Formula, Space group, System, Method, Remark, Result, measured
orthorhombic strontium zirconate, "Pnma, No. 62", [010] axis strained uniaxially by +1.5%, DFT (PBEsol), -, energy difference ΔE with respect to the unstrained lattice 2.141 meV atom⁻¹; uniaxial stress (tension positive) 3.391 GPa, -
monoclinic Pb6SeTe5, "C2/m, No. 12", +2.4% equibiaxial strain in (100), GLLB-SC, doubtful, harmonic mean of the directional hole effective masses 0.169 m_e, -
rhombohedral ScAlO3 (scandium aluminate), "R32, No. 155", "R32-ordered, unlike-pair fraction 75%", MACE-MPA-0 (machine-learned potential), -, average volume per atom 10 A^3/atom, "ScAlO3 (Pnma): volume 9.30 Å³/atom (293 K, diffraction)"
cubic Ag2YAuCl6, "Fm-3m, No. 225", -, DFT (PBE), -, average volume per atom 29 A^3/atom, -